DFT results

PET-MAD-S 1.6 (machine-learned potential) gives Ga$_{2}$Al$_{2}$SbAs$_{3}$ [#42] (at 2 GPa) a cell volume per atom of 24 Å3/atom.
WC gives NaAuBr2 [R-3m] (at 2 GPa) a cell volume per atom of 23 Å3/atom.
WC gives BaMg$_{2}$P$_{2}$ [#164] (biaxial ε$_{∥}$ = +2.25%, (0001) plane) a cell volume per atom of 25 Å3/atom.
DFT-PBEsol gives NbVO4 [Cmmm] a cell volume per atom of 11 Å3/atom.
EAM (force field) predicts that AgCu2Ti2 [R3m] has a cell volume per atom of 16 Å3/atom.
rigid-ion Morse (force field) predicts that BaCaZr2O6 [P4/mmm] (started as P4/mmm (form 2)) has a cell volume per atom of 14 Å3/atom.
DFT-PBEsol gives Ti$_{2}$NbVSi$_{4}$ [#47] (biaxial ε$_{∥}$ = +3%, (001) plane) a cell volume per atom of 15 Å3/atom.
DFT-PBE predicts that AlB2-type ScB2 [P6/mmm] (-0.5% uniaxial strain along [1-100]) has a cell volume per atom of 10 Å3/atom. Measurements on unstrained ScB2 (P6/mmm) find a volume of 10.08 Å³/atom (diffraction).
DFT-r2SCAN gives LiPbAs [#131] a cell volume per atom of 28 Å3/atom.
PET-OMAD-S (machine-learned potential) gives H$_{2}$HfWO$_{6}$ [#148] a cell volume per atom of 9 Å3/atom.
PBE+D3(BJ) gives lead metaantimonate [#146] a cell volume per atom of 15 Å3/atom. In the lab, PbSb2O6 (P-31m) shows a volume of 14.54 Å³/atom (diffraction).
DFT-PBEsol predicts that Cs$_{2}$OsCl$_{3}$Br$_{3}$ [#42] has a cell volume per atom of 31 Å3/atom.
DFT-PBEsol gives In$_{5}$AlN$_{6}$ [#8] (uniaxial [100] strain of +0.75%) a cell volume per atom of 15 Å3/atom.
DFT-PBE gives Pd$_{6}$Ge$_{2}$Si [#174] a cell volume per atom of 15 Å3/atom.
DFT-PBEsol predicts that L12 LaPb$_{3}$ [#221] (biaxial ε$_{∥}$ = +1%, (001) plane) has a cell volume per atom of 29 Å3/atom. Measurements on unstrained LaPb3 (Pm-3m) find a volume of 29.52 Å³/atom (diffraction).
DFT-PBEsol gives L12 Ni$_{3}$Mn [#221] a cell volume per atom of 11 Å3/atom. Experimentally, it has a volume of 11.60 Å³/atom (diffraction).
DFT-PBEsol predicts that SnGe [F-43m] has a cell volume per atom of 30 Å3/atom.
PET-OMat-S (machine-learned potential) gives Si2N2O [Cmc21] a cell volume per atom of 12 Å3/atom. In the lab, it shows a volume of 11.82 Å³/atom (diffraction).
GFN1-xTB (tight binding) gives 4H-silicon carbide [#186] (uniaxial [0001] strain of +0.5%) a cell volume per atom of 11 Å3/atom. When unstrained SiC (24-layer polytype, R3m) is measured, the volume is 10.37 Å³/atom (diffraction).
DFT (LDA) gives PdNiGe$_{2}$ [#11] (biaxial ε$_{∥}$ = -1.5%, (001) plane) a cell volume per atom of 14 Å3/atom.
DFT-PBE predicts that Y3Si6N11 [P4bm] (-2% uniaxial strain along [001]) has a cell volume per atom of 12 Å3/atom.
DFT-r2SCAN predicts that IrCu$_{3}$Al$_{8}$ [#21] (biaxial ε$_{∥}$ = +3%, (010) plane) has a cell volume per atom of 15 Å3/atom.
MACE-MPA-0+D3(BJ) (machine-learned potential) gives Cs$_{2}$SrV$_{4}$O$_{12}$ [#123] a cell volume per atom of 19 Å3/atom. Measurements on it find a volume of 18.40 Å³/atom (diffraction).
MACE-MPA-0 (machine-learned potential) predicts that PdAuAl4 [R-3m] (at 5 GPa) has a cell volume per atom of 17 Å3/atom.
DFT-PBE gives Fe$_{2}$Pd$_{7}$Cu$_{19}$ [#99] a cell volume per atom of 13 Å3/atom.
DFT-PBEsol predicts that Sn2GeSi [Pm] (-2% uniaxial strain along [001]) has a cell volume per atom of 28 Å3/atom.
PET-OMat-S (machine-learned potential) predicts that Mn3Ni3Cd2C2 [P4mm] has a cell volume per atom of 12 Å3/atom.
DFT-r2SCAN predicts that A15 Nb$_{3}$Bi has a cell volume per atom of 19 Å3/atom.
SevenNet-0 (machine-learned potential) gives TaReS$_{2}$Te$_{2}$ [#44] (remark: doubtful: it relaxed to a cell whose proportions differ from the given one's by over 8%) a cell volume per atom of 24 Å3/atom.
PBE+D3(BJ) gives trigonal Se [P3221] (-2.4% biaxial strain in the (10-10) plane) a cell volume per atom of 24 Å3/atom. Measurements on unstrained Se (P3121) find a volume of 27.26 Å³/atom (diffraction).
PBE+D4 predicts that As$_{2}$Te$_{2}$O [#160] has a cell volume per atom of 21 Å3/atom.
SevenNet-l3i5 (machine-learned potential) gives ordered Cd$_{0.5}$Zn$_{0.5}$O [#156] (uniaxial [0001] strain of -2%) a cell volume per atom of 15 Å3/atom.